[r2SCAN] Ge2PdPtTi2 (No. 6): theoretical widest gap near the Fermi level = 0.923 eV, theoretical gap between filled and empty levels = 0.923 eV
[r2SCAN] orthorhombic CuGeO3 (remark: not the ground state): theoretical widest gap near the Fermi level = 1.000 eV, theoretical gap between filled and empty levels = 1.000 eV [expt.: band gap 3.5 eV (orthorhombic chain germanate, optical absorption)]
[HSE06] Cu2ZnSiSe4 (Pmn21), Ge substituting for Zn, 1 in 4: theoretical widest gap near the Fermi level = 1.689 eV, theoretical gap between filled and empty levels = 1.689 eV [expt.: undoped Cu2ZnSiSe4 (wurtz-stannite, Pmn21): band gap 2.2 eV (300 K, indirect)]
[HSE06] AlAs3Ga2 (No. 9), Sn-on-As substitution (site 3 of 3), 1 out of 24: theoretical widest gap near the Fermi level = 1.267 eV, theoretical gap between filled and empty levels = 0.000 eV